At the r²SCAN level, cubic TaMo15 (Pm-3m) (+0.5% biaxial strain parallel to (001)) shows a calculated Eg of 0.00 eV.
At the PBEsol level, tetragonal La2Fe2O3S2 (I4/mmm) (without spin polarization) shows a calculated Eg of 0.00 eV.
According to vdW-DF-cx, monoclinic C10H4Cl4N2O2 (C2/c) (under 3 GPa) has a calculated Eg of 2.41 eV.
According to PBEsol, SrAgAl3Ga3 (P4mm) (-1.5% biaxial strain in the (100) plane, other dimensions held) has a calculated Eg of 0.00 eV.
According to LDA, orthorhombic Zr2Cu3AgGe4 (C222) (lattice parameters set to Zr2Cu3AgSi4 values) has a calculated Eg of 0.00 eV.
At the LDA level, post-perovskite magnesium metagermanate (Cmcm) (-0.5% biaxial strain parallel to (001)) shows a calculated Eg of 2.97 eV. Experimentally, unstrained MgGeO3 (Pbca) has an optical gap of 5.68 eV (polycrystal, 295 K, diffuse reflectance).
At the rSCAN level, MgCuGaTe3 (Cm) shows a calculated Eg of 0.62 eV.
At the HSE06 level, tetragonal CsRb2CoO4 (I-4m2) shows a calculated Eg of 1.16 eV.